DFT results

Cd2 Mg6 S5 Se3 [P3m1, no. 156]
functional: GGA-PBEsol
conduction-band effective mass: 0.21 m_0

2H-CuGaO2 [P6_3/mmc, no. 194], +3% biaxial strain in the (0001) plane
functional: WC
remark: doubtful
reciprocal of the direction-averaged inverse hole effective mass: 3.076 m_0
direction-averaged in-plane stress σip (positive for tension): 7.897 GPa

C1 N2 Nb2 W1 [Ima2, no. 46]
functional: LDA
remark: doubtful: it includes the strain energy of another functional's geometry
energy relative to the ordered Amm2 structure: 5.433 meV/atom

BiSb3S6, sheet, +0.8% biaxial strain in its plane
functional: LDA
computed lowest direct band-gap energy E_dir: 0.996 eV

cubic PbHfO3 [Pm-3m, no. 221], started as Pmmm
functional: GGA-PBE
computed lowest direct band-gap energy E_dir: 2.477 eV
experiment: PbHfO3 (perovskite, Pbam): band gap = 3.4 eV (optical measurement)

Ba1 O6 Pb1 Zr2 [P4/mmm, no. 123], -2% uniaxial strain along [100]
functional: GGA-PBEsol
average volume per atom: 14.3 Å³ per atom

Al1 B3 In2 N6 [P31m, no. 157]
functional: GGA-PBEsol
reciprocal of the direction-averaged inverse hole effective mass: 0.641 m_0

Au1 Hg3 [Pm-3n, no. 223]
functional: PET-OMat-S (machine-learned potential)
enthalpy of formation: 0.14 eV/atom

Ge1 Ir2 Pt2 Si3 [Pm, no. 6]
functional: GGA-PBEsol
crystal density: 13.08 g cm⁻³
nearest-neighbor distance averaged over all atoms: 2.415 Å
cell length a: 5.456 Å
cell length b: 3.571 Å
c-axis lattice parameter: 6.070 Å
conventional-cell β: 90.14 degrees

F10 Pb3 Ti1 [Pmmm, no. 47]
functional: LDA
computed lowest direct band-gap energy E_dir: 1.993 eV

Cl1 Cu1 F1 H1 [R3m, no. 160], +2% biaxial strain in the (0001) plane
functional: PBE+D3(BJ)
average volume per atom: 18.0 Å³ per atom

La2Ag4InGa [R-3m]
functional: r2SCAN+D3(BJ)
computed energy gap: 0.00 eV

Co2 Mn1 Pd1 [P4mm, no. 99], +1.5% uniaxial strain along [001], other dimensions held
functional: GGA-PBE
magnetization M: 1.76 μ_B/atom

Ge1 O4 Zr1 [Cmmm, no. 65]
functional: GGA-PBEsol
crystal density: 5.663 g cm⁻³
nearest-neighbor distance averaged over all atoms: 1.942 Å
cell length a: 6.538 Å
cell length b: 6.679 Å
c-axis lattice parameter: 3.060 Å
average distance from the Zr site to its 6 nearest neighbors: 2.077 Å

Bi1 Nb1 O6 Pb2 [P4/mmm, no. 123]
functional: r²SCAN
DOS(EF): 0.192 states/eV per atom

Ba2 In1 Te5 Y1 [Cmc2_1, no. 36]
functional: r²SCAN
enthalpy of formation: -1.58 eV/atom

Fe5 Pt1 [P-3m1, no. 164]
functional: r²SCAN
magnetization M: 2.38 μ_B/atom

Ga1 In2 O6 Sc1 [R3, no. 146]
functional: GGA-PBE
remark: doubtful
reciprocal of the direction-averaged inverse hole effective mass: 1.944 m_0

Ba1 O2 Zr1 [R3m, no. 160], -1% uniaxial strain along [0001]
functional: PET-MAD-S 1.6 (machine-learned potential)
average volume per atom: 20.0 Å³ per atom

Hf2 S6 Zr1 [P-3m1, no. 164]
functional: PBE+D3(BJ)
lowest zone-center optical phonon frequency (negative if imaginary): 21.94 cm⁻¹
average high-frequency dielectric constant: 9.397
n_avg (long-wavelength limit, mean over directions): 3.065

Cd1 S2 [Pa-3, no. 205], on the lattice of ZnS2
functional: PET-MAD-S 1.6 (machine-learned potential)
bulk modulus B: 149 GPa

O4 Ta1 Ti1 [I-4m2, no. 119]
functional: SevenNet-0 (machine-learned potential)
polycrystalline shear modulus in the Voigt-Reuss-Hill approximation: 35.46 GPa
modulus of elasticity (Hill average): 98.39 GPa
single-crystal elastic constant C11: 260.8 GPa
single-crystal elastic constant C12: 208.6 GPa
single-crystal elastic constant C13: 101.4 GPa
single-crystal elastic constant C33: 133.2 GPa

Al1 As1 In1 Sb1 [Pmm2, no. 25]
functional: GGA-PBEsol
crystal density: 4.930 g cm⁻³
nearest-neighbor distance averaged over all atoms: 2.584 Å
cell length a: 4.298 Å
cell length b: 4.341 Å
c-axis lattice parameter: 6.110 Å
average distance from the In site to its 4 nearest neighbors: 2.714 Å

Hf1 O4 Sn1 [Pmmn, no. 59], at 8 GPa
functional: HSE06@PBE
computed lowest direct band-gap energy E_dir: 3.839 eV

Hg3 Mg1 S3 Se1 [Pm, no. 6], +1% biaxial strain in the (001) plane
functional: GGA-PBE
longest Hg–neighbour distance in the first coordination sphere: 2.687 Å
(001) out-of-plane strain: -1.080 %

Ca3 Ge8 La1 [P-4m2, no. 115]
functional: PET-OMAD-S (machine-learned potential)
average volume per atom: 23.0 Å³ per atom

Ba1 O6 Sn1 Sr1 Ti1 [Pmm2, no. 25]
functional: GW (G0W0@PBE)
computed lowest direct band-gap energy E_dir: 5.120 eV

Al1 Ga2 P2 Sb1 [P3m1, no. 156], on the lattice of Ga2AlAs2Sb
functional: GGA-PBE
single-crystal elastic constant C44: 32.44 GPa
νH: 0.181
longitudinal sound speed in the polycrystalline material: 4.856 km/s
vt (polycrystal): 3.029 km/s
elastic Debye temperature θD: 336.4 K

ScN [P63mc], on the lattice of InN
functional: SevenNet-l3i5 (machine-learned potential)
lowest zone-center optical phonon frequency (negative if imaginary): 152.5 cm⁻¹

CoB [Pnma], -2.25% biaxial strain in the (001) plane
functional: rev-vdW-DF2
remark: doubtful
electronic DOS in a window of about ±0.2 eV centered on the Fermi energy: 0.134 states/eV per atom

ordered Sn0.25Si0.75 [P-4m2, no. 115]
functional: GW (G0W0@LDA)
computed lowest direct band-gap energy E_dir: 0.869 eV

MoCr3Si4 [R3]
functional: MACE-MPA-0 (machine-learned potential)
single-crystal elastic constant C44: 111.4 GPa
νH: 0.260
longitudinal sound speed in the polycrystalline material: 7.524 km/s
vt (polycrystal): 4.284 km/s
elastic Debye temperature θD: 599.6 K